Computed values

C23H27BrO4 (P1, no. 1) was studied in r2SCAN+rVV10, where its cell volume per atom equals 9.2 Å3/atom.
Within r²SCAN, AgScSnSeS2 (Cmcm, no. 63) is found to have an incompressibility of 43 GPa.
C6H8FeN8O2S2 (C2/c, no. 15) was studied in r2SCAN+rVV10, where its magnetic moment at the Fe site equals 3.44 μ_B.
Experiment gives TlHg3As2Cl3 (Pbcm) a volume of 26.42 Å³/atom (diffraction). TlHg3As2Cl3 (Pbcm) was studied in r2SCAN+rVV10, where its cell volume per atom equals 26.2 Å3/atom.
Within r²SCAN, SrCa2Ag3 (P4/mmm) is found to have a resistivity × MFP, worst axis of 12.5 ×10⁻¹⁶ Ω m².
ScPd5Al2 (I4/mmm) was studied in r²SCAN, where its reflectance trough wavelength equals 670 nm and its reflectance at the dip equals 48 %.
Within r²SCAN, ZrTi2Ni3PdAs4 (Pm, no. 6) is found to have a V_zz(Zr) of -2.48 ×10²¹ V/m², an electric field gradient asymmetry η at the zirconium nucleus of 0.07, an abs(C_Q) for Zr of 10.6 MHz and a position of the highest-frequency peak in the zirconium NQR spectrum of 3.17 MHz.
YMg6Zr (P4/mmm, no. 123) was studied in r²SCAN, where its average Bader volume of Y equals 23.2 Å³, its average Bader volume of Mg equals 18.1 Å³ and its average Bader volume of Zr equals 58.1 Å³.
Within r2SCAN+rVV10, Ca4Bi2S (I4/mmm, no. 139) is found to have an abs(C_Q) for S of 7.04 MHz and a position of the highest-frequency peak in the sulfur NQR spectrum of 3.52 MHz.
Within r²SCAN, LaCrB4 (Pbam, no. 55) is found to have an abs(C_Q) for Cr of 9.79 MHz and a position of the highest-frequency peak in the chromium NQR spectrum of 4.92 MHz.
Within r²SCAN, Ti4TaIn3 (I4/mmm, no. 139) is found to have an average Bader volume of Ti of 12.8 Å³, an average Bader volume of Ta of 24.1 Å³ and an average Bader volume of In of 24.0 Å³.
Within r²SCAN, Sc3Cu8Ag (P3m1, no. 156) is found to have a cell volume per atom of 14.3 Å3/atom.
Within r2SCAN+U, Li5VO4 (P-1, no. 2) is found to have an average Bader charge of Li of 0.87 e, an average Bader charge of V of 1.87 e and an average Bader charge of O of -1.56 e.
Within r²SCAN, orthorhombic Mn2B (Fddd) is found to have an incompressibility of 222 GPa.
Within r²SCAN, CaFe2Al (Pmma) is found to have an optical reflectivity R at 450 nm of 49 %, an optical reflectivity R at 550 nm of 53 %, an optical reflectivity R at 633 nm of 56 % and an optical reflectivity R at 650 nm of 55 %.
Na3Pu2VSe6 (C2/m, no. 12) was studied in r²SCAN, where its average Bader charge of Na equals 0.86 e, its average Bader charge of Pu equals 1.75 e, its average Bader charge of V equals 1.34 e and its average Bader charge of Se equals -1.24 e.